DFT results

HSE06 hybrid DFT predicts that TaNb10 in No. 12 has a calculated band-gap energy of 0.00 eV.
r2SCAN meta-GGA gives a β-YF3-type GdF3(010) slab (3.5 Å thick layer) a calculated band-gap energy of 6.07 eV. When GdF3 (Pnma) is measured, the band gap is 11.0 eV (film).
PBEsol+SOC gives SrIr2O6 in No. 162 (remark: doubtful: so small a gap may close between the k-points) a calculated band-gap energy of 0.04 eV.
HSE06 hybrid DFT predicts that MgCdHg2Se4 in No. 2 has a calculated band-gap energy of 1.89 eV.
HSE06 hybrid DFT predicts that K3Na3Cd3SnPb2S12 in No. 5 has a calculated band-gap energy of 2.43 eV.
HSE06 hybrid DFT gives a La3ZnIn2(11-20) slab in No. 164 (8.1 Å thick layer) a calculated band-gap energy of 0.00 eV.
DFT-LDA gives ordered HgSe0.5S0.5 in No. 8 a calculated band-gap energy of 0.00 eV.
HSE06 hybrid DFT predicts that an IrPd2Te6(10-10) slab in No. 162 (6.2 Å thick layer) has a calculated band-gap energy of 0.00 eV.
r²SCAN+D3(BJ) gives 1T-HfSe2 in P-3m1 a calculated band-gap energy of 0.82 eV. Measurements on HfSe2 (P-3m1) find a band gap of 1.13 eV (1T octahedral layered).
GGA-PBEsol gives a SrAuAg(110) slab in No. 62 (7.9 Å thick layer) a calculated band-gap energy of 0.00 eV.
HSE06 hybrid DFT gives a (10-10) thin film of Zr3C2N (approx. thickness: 8 Å, orientation: {211} (parent cubic basis), substitution: Si for outermost C) a calculated band-gap energy of 0.00 eV.
HSE06 hybrid DFT predicts that a (010) thin film of Nb2C (t ≈ 8 Å, outermost Nb atoms replaced with Zr) has a calculated band-gap energy of 0.00 eV.
MS-PBEl predicts that a (001) thin film of ordered Ba0.75Sr0.25 (approx. thickness: 14 Å, orientation: {110} (parent cubic basis), substitution: Hg for outermost Ba) has a calculated band-gap energy of 0.00 eV.
HSE12 gives Nb2Mo in I4/mmm a calculated band-gap energy of 0.00 eV.
HSEsol predicts that a CaPd2InGa(100) slab in No. 129 (6.5 Å thick layer) has a calculated band-gap energy of 0.00 eV.
HSE06 hybrid DFT predicts that CoNi5In2 in No. 139 has a calculated band-gap energy of 0.00 eV.